When tetragonal ErPO4 is calculated with vdW-DF-cx, the volume is 12 Å³ per atom. Experiment gives it a volume of 11.73 Å³/atom (diffraction).
When SnF4 in I4/mmm is calculated with revPBE+D3, the volume is 14 Å³ per atom. In experiments on SnF4 (I4/mmm), the volume is 13.01 Å³/atom (diffraction).
We ran rVV10 on Na2Te in Fm-3m and found that its enthalpy of formation is -0.9 eV per atom. When it is measured, the formation enthalpy is -84 kcal/mol (298 K).
We ran HLE17 on zinc blende GaP in F-43m (r2SCAN-optimized structure) and found that its calculated Eg^dir is 2.14 eV. In experiments on GaP (F-43m), the smallest direct gap is 2.77 eV (E0 transition).